Calculated properties

At the DFT-r2SCAN level, the (11-20) surface of Pb2STe (R3m) (10.6 Å film) shows a VBM depth below vacuum of 4.81 eV. At the SCAN level, BaS2 (010) (No. 15) (slab thickness = 9.4 Å) shows a VBM depth below vacuum of 4.60 eV. Experiment gives Ga2Se2Te (I41md) a volume of 28.26 Å³/atom (diffraction). At the DFT-PBEsol level, Ga2Se2Te (No. 109) shows a mean atomic volume of 28.2 Å³ per atom. According to HSE12s, CaCu4Zn2 (101) (No. 139) (slab thickness = 7.8 Å) has a WF of 4.21 eV. At the PBEsol+DMFT level, double perovskite La2NiPtO6 shows a max. long-lived d moment (PM state) of 1.816 Bohr magnetons and a max. instantaneous d moment of 1.874 Bohr magnetons. At the DFT-r2SCAN level, Mg3S2Se (010) (No. 9) (slab thickness = 12.2 Å) shows an E_vac − E_CBM of 2.92 eV. According to revTPSS, a neutral O vacancy (next to 1 Al, 1 Ga and 2 Mg) in ordered MgGa1.5Al0.5O4 (No. 12) (28-atom supercell, elemental reference states) (remark: doubtful: it includes the strain energy of another functional's geometry) has an E_form of 5.01 eV. According to DFT-r2SCAN, Ga substituting for Cd (site 3 of 3) in Cd3Hg4ZnS8 (Pm) (1 in 6) has a ΔE_sub of 0.86 eV. At the DFT-PBEsol level, a neutral He interstitial in SrMg7Al5 (Cm) (26-atom cell) shows a DOS within ~0.4 eV of EF of 0.390 states/eV per atom. According to EAM (force field), Pt3CuNiAl3 (I4mm) (remark: doubtful: it relaxed to a cell whose proportions differ from the given one's by over 8%) has a bulk modulus B of 159 GPa. According to DFT-r2SCAN, CrSeI (P21/m) (remark: doubtful: it includes the strain energy of another functional's geometry) has an E_form of -0.81 eV/atom. According to TASK, ordered Ga0.2Al0.8N (001) (No. 71) (slab thickness = 7.2 Å) has a VBM depth below vacuum of 4.33 eV. At the PBEsol+DMFT level, Co (111) (No. 225) (slab thickness = 10.0 Å) shows a max. long-lived d moment (PM state) of 0.927 Bohr magnetons, a max. instantaneous d moment of 1.669 Bohr magnetons and a QP mass enhancement of 2.338. At the r²SCAN+D4 level, ordered NaCl0.8Br0.2 (110) (No. 12) (slab thickness = 3.8 Å) shows an E_surf of 0.43 J/m2. At the DFT-HSE06 level, Ti2Mo2N3 (100) (No. 139) (slab thickness = 8.4 Å) shows a WF of 3.22 eV. According to DFT-r2SCAN, CuIrIn4 (No. 123) (remark: doubtful) has an enthalpy of mixing ΔH_mix from the Fm-3m end members IrIn2 and CuIn2 of -7.738 meV/atom. According to PBEsol+DMFT, a neutral Co vacancy in Ti3CoPd2 (No. 123) (supercell of 24 atoms) has a max. long-lived d moment (PM state) of 0.352 Bohr magnetons and a max. instantaneous d moment of 1.692 Bohr magnetons. At the rev-vdW-DF2 level, Sb4AsPTeS3 (No. 8) shows an enthalpy of mixing ΔH_mix from the Cm end members Sb4As2TeS3 and Sb4P2TeS3 of 5.818 meV/atom. According to SevenNet-0 (machine-learned potential), Ni6Cu5Al (001) (No. 71) (slab thickness = 10.7 Å) has an E_surf of 1.75 J/m2. At the DFT-PBEsol level, a P-on-Ge substitution in Y2GeO5 (No. 15) (1 out of 4) shows a ΔE_sub of -0.01 eV. According to DFT (LDA), a neutral Ag vacancy in Sc2AgAl2 (No. 127) (30-atom supercell, elemental reference states) (remark: doubtful: it includes the strain energy of another functional's geometry) has an E_form of 2.13 eV. At the vdW-DF-cx level, a 2D sheet of In2Te5(II) (2-layer-thick film) shows a mh* (harmonic average over directions) of 0.831 m₀. In experiments on LuFe2 (Fd-3m), the ordered moment is 1.7 μB (for Fe, by neutron diffraction). At the DFT-r2SCAN level, LuFe2 (No. 194) shows a DOS within ~0.4 eV of EF of 0.841 states/eV per atom, a degree of spin polarisation around EF of -45.32 % and a largest local magnetic moment (spin contribution) of 2.244 Bohr magnetons. At the DFT-PBEsol level, Fe5Si (No. 164) shows a mean atomic volume of 10.7 Å³ per atom. According to AK13, neutral interstitial Hf in MgHfO3 (No. 148) (supercell of 40 atoms) has a total spin magnetic moment of the cell of 2 Bohr magnetons and a largest local magnetic moment (spin contribution) of 1.067 Bohr magnetons. At the DFT (LDA) level, La2IrPd (No. 225) (remark: doubtful: it includes the strain energy of another functional's geometry) shows an E_form of -0.64 eV/atom. According to DFT (LDA), Cs2VCl4Br2 (No. 139) has a magnetization M of 0.11 μ_B/atom. At the HSE12 level, the (11-20) surface of NbRuGe (P-6m2) (4.2 Å film) (remark: doubtful: it includes the strain energy of another functional's geometry) shows an E_surf of 2.35 J/m2. At the DFT-HSE06 level, Au3Al2 (No. 62) shows a calculated bandgap energy of 0.00 eV. At the EV93 level, AgCuGa4 (101) (No. 123) (slab thickness = 10.2 Å) shows a DOS within ~0.2 eV of EF of 0.354 states/eV per atom. At the HISS level, ordered Sr0.8Ca0.2S (100) (No. 139) (slab thickness = 8.4 Å) shows a VBM depth below vacuum of 5.13 eV. At the r²SCAN+D3(BJ) level, an As-on-Se substitution (next to 3 Cd and 1 Mg) in MgCd5S2Se4 (No. 146) (1 out of 8) (remark: doubtful) shows a calculated largest gap near EF of 0.556 eV.